First-principles data

FePt4Ni4 (I4/mmm), -0.8% uniaxial strain along [100]
functional: GGA-PBEsol
lattice parameter c: 3.742 Å
density: 15.64 g/cm³
mean nearest-neighbour distance: 2.498 Å
minimum distance from Ni to its nearest neighbors: 2.501 Å
largest Ni–ligand distance in the first coordination shell: 2.711 Å
average lateral strain: 0.246 %

rhombohedral LiGe2 (R-3m, #166), +2% uniaxial strain along [0001]
functional: r²SCAN
remark: doubtful
lattice parameter c: 13.59 Å
minimum distance from Li to its nearest neighbors: 2.767 Å
largest Li–ligand distance in the first coordination shell: 2.869 Å

orthorhombic Au2AlF5 (Immm, #71)
functional: GGA-PBEsol
remark: doubtful
lattice parameter c: 9.775 Å

tetragonal Fe2PtAl3 (P4/mmm, #123), -2% uniaxial strain along [100]
functional: r²SCAN
lattice parameter c: 8.702 Å
density: 8.721 g/cm³
mean nearest-neighbour distance: 2.477 Å
minimum distance from Al to its nearest neighbors: 2.431 Å
largest Al–ligand distance in the first coordination shell: 2.972 Å
average lateral strain: 0.892 %

Cu4Si (I4/m), +1% uniaxial strain along [110]
functional: r²SCAN
lattice parameter c: 3.651 Å
density: 8.079 g/cm³
mean nearest-neighbour distance: 2.478 Å
minimum distance from Cu to its nearest neighbors: 2.473 Å
largest Cu–ligand distance in the first coordination shell: 2.576 Å
measured: unstrained Cu4Si (phase not stated): density = 7.53 g/cm³

AgI3 (R-3m), at 6 GPa
functional: r²SCAN
remark: doubtful
lattice parameter c: 27.25 Å

rhombohedral NaScS2 (R-3m, #166), -3% uniaxial strain along [11-20]
functional: GGA-PBEsol
lattice parameter c: 19.81 Å
density: 2.834 g/cm³
mean nearest-neighbour distance: 2.621 Å
minimum distance from Na to its nearest neighbors: 2.820 Å
largest Na–ligand distance in the first coordination shell: 2.840 Å
average lateral strain: 0.741 %
measured: unstrained NaScS2 (α-NaFeO2 type, R-3m): a = 3.751, c = 19.744 Å

GdVO4 (I41/amd), +0.75% biaxial strain in the (100) plane
functional: GGA-PBEsol
lattice parameter c: 6.347 Å
density: 5.493 g/cm³
mean nearest-neighbour distance: 1.815 Å
minimum distance from Gd to its nearest neighbors: 2.321 Å
largest Gd–ligand distance in the first coordination shell: 2.466 Å
lattice strain perpendicular to the (100) planes: -0.417 %
measured: unstrained GdVO4 (I41/amd): a = 7.21, c = 6.346 Å (298 K, powder XRD), density = 5.47 g/cm³ (single crystal)

AgAl4 (R-3m), -2.4% uniaxial strain along [1-100]
functional: r²SCAN
lattice parameter c: 34.35 Å
density: 4.469 g/cm³
mean nearest-neighbour distance: 2.806 Å
minimum distance from Ag to its nearest neighbors: 2.807 Å
largest Ag–ligand distance in the first coordination shell: 2.893 Å
average lateral strain: 0.802 %

tetragonal ZrNi2Si2 (I4/mmm, #139), +1% biaxial strain in the (100) plane
functional: r²SCAN
lattice parameter c: 9.738 Å
density: 6.414 g/cm³
mean nearest-neighbour distance: 2.386 Å
minimum distance from Si to its nearest neighbors: 2.258 Å
largest Si–ligand distance in the first coordination shell: 2.343 Å
lattice strain perpendicular to the (100) planes: -0.897 %
measured: unstrained ZrNi2Si2 (I4/mmm): a = 3.75, c = 9.68 Å (diffraction)

triclinic C10H12P2O4 (P-1, #2), at 0.5 GPa
functional: r²SCAN+D3(BJ)
remark: doubtful
lattice parameter c: 8.769 Å

trigonal LiRhSe2 (P-3m1, #164), at 4 GPa
functional: GGA-PBEsol
remark: doubtful
lattice parameter c: 5.475 Å

tetragonal CaAuAg3 (I4mm, #107)
functional: r²SCAN
remark: doubtful: two programs disagree under PBEsol
lattice parameter c: 13.17 Å

C14 TaCo2 (P63/mmc), +2.4% biaxial strain in the (10-10) plane
functional: r²SCAN
lattice parameter c: 7.891 Å
density: 13.01 g/cm³
mean nearest-neighbour distance: 2.470 Å
minimum distance from Co to its nearest neighbors: 2.329 Å
largest Co–ligand distance in the first coordination shell: 2.416 Å
lattice strain perpendicular to the (10-10) planes: -1.778 %
measured: unstrained TaCo2 (α, MgZn2 type, P63/mmc): a = 4.797, c = 7.827 Å (X-ray diffraction), density = 12.73 g/cm³ (X-ray density, X-ray diffraction)

orthorhombic N (Immm, #71), at 3 GPa
functional: HSE06+D3
remark: doubtful: two programs disagree under rev-vdW-DF2
lattice parameter c: 4.419 Å
relative volume change: -26.29 %

tetragonal TiAu4 (I4/m, #87), +3% uniaxial strain along [110]
functional: r²SCAN
lattice parameter c: 3.880 Å
density: 16.28 g/cm³
mean nearest-neighbour distance: 2.797 Å
minimum distance from Au to its nearest neighbors: 2.789 Å
largest Au–ligand distance in the first coordination shell: 3.149 Å
average lateral strain: -1.187 %
measured: unstrained TiAu4 (D1a, I4/m): a = 6.46, c = 3.975 Å

trigonal Tl2Se (P-3m1, #164)
functional: r²SCAN
remark: doubtful
lattice parameter c: 5.809 Å

rhombohedral Y4Zn3In (R-3m, #166), +1% biaxial strain in the (11-20) plane
functional: r²SCAN
lattice parameter c: 25.36 Å
density: 5.760 g/cm³
mean nearest-neighbour distance: 3.070 Å
minimum distance from Zn to its nearest neighbors: 3.054 Å
largest Zn–ligand distance in the first coordination shell: 3.668 Å
lattice strain perpendicular to the (11-20) planes: -0.579 %

trigonal Hf6CN2 (P-31m, #162), -1% biaxial strain in the (10-10) plane
functional: r²SCAN
lattice parameter c: 5.159 Å
density: 13.19 g/cm³
mean nearest-neighbour distance: 2.240 Å
minimum distance from C to its nearest neighbors: 2.246 Å
largest C–ligand distance in the first coordination shell: 2.269 Å
lattice strain perpendicular to the (10-10) planes: 0.466 %

orthorhombic CSe2 (Cmce, #64)
functional: r²SCAN+rVV10
remark: doubtful: two programs disagree under rev-vdW-DF2
lattice parameter c: 8.926 Å

Fe6NiGe (P4/mmm)
functional: GGA-PBEsol
remark: doubtful
lattice parameter c: 6.344 Å

tetragonal CO2 (P42/mnm, #136), started as P42/mnm
functional: HSE06+D3
lattice parameter c: 4.818 Å
density: 1.613 g/cm³
mean nearest-neighbour distance: 1.162 Å
closest interatomic contact involving carbon: 1.162 Å
measured: CO2 (cubic, Pa-3): density = 1.56 g/cm³ (194 K)

orthorhombic SnF3Br (Pmmn, #59)
functional: r²SCAN+D3(BJ)
remark: doubtful
lattice parameter c: 7.404 Å

tetragonal MoRu2Ni (P4/mmm, #123), +1.6% uniaxial strain along [100]
functional: r²SCAN
lattice parameter c: 3.624 Å
density: 11.10 g/cm³
mean nearest-neighbour distance: 2.627 Å
minimum distance from Mo to its nearest neighbors: 2.627 Å
largest Mo–ligand distance in the first coordination shell: 2.714 Å
average lateral strain: -0.492 %